[DFT-PBEsol] Ir4Zr3HfAs4 (P-43m, #215): atomic volume = 18.8 Å^3/atom
[PET-OMat-S+D3(BJ) (machine-learned potential)] AlSc3N4 (I4/mmm, #139): atomic volume = 10.6 Å^3/atom
[optB88-vdW] PbCdF6 (R-3, #148): atomic volume = 15.5 Å^3/atom
[DFT-r2SCAN] PbCd4S3Se2 (Imm2, #44): atomic volume = 28.6 Å^3/atom
[DFT-HSE06] In2AgNiPd (P3m1, #156), at 12 gigapascals: atomic volume = 16.6 Å^3/atom
[r2SCAN+D3(BJ)-ATM] Ta2O5 (Cmmm, #65): atomic volume = 13.7 Å^3/atom [experimental value: Ta2O5 (Pmmm): volume 12.73 Å³/atom (diffraction)]
[DFT-HSE06] Zn4S3Se (Pmm2, #25): atomic volume = 20.7 Å^3/atom
[vdW-DF-cx] Mo2LaSi2C (P4/mmm, #123): atomic volume = 16.1 Å^3/atom
[PET-MAD-S 1.6 (machine-learned potential)] Mg2SiO4 (Fddd, #70): atomic volume = 10.4 Å^3/atom [experimental value: Mg2SiO4 (Pnma): volume 10.34 Å³/atom (296 K, diffraction)]
[DFT-r2SCAN] PtTi6Te2 (P-62m, #189): atomic volume = 18.1 Å^3/atom
[PET-MAD-S 1.6+D3(BJ) (machine-learned potential)] ScAl3N4 (R3m): atomic volume = 11.3 Å^3/atom
[DFT-PBEsol] Ga2Zn2O5 (R3m, #160): atomic volume = 11.0 Å^3/atom
[optB88-vdW] Ta3S2 (I4/mmm, #139): atomic volume = 17.8 Å^3/atom [experimental value: Ta3S2 (Aem2): volume 18.05 Å³/atom (diffraction)]
[DFT-PBEsol] ZnAuNd2Si2 (P-6m2, #187), at 4 gigapascals: atomic volume = 20.1 Å^3/atom
[DFT-r2SCAN] Pb5Se4Te (R-3m), at 8 GPa: atomic volume = 26.9 Å^3/atom
[rVV10] Cd3S2Se (C2, #5): atomic volume = 23.7 Å^3/atom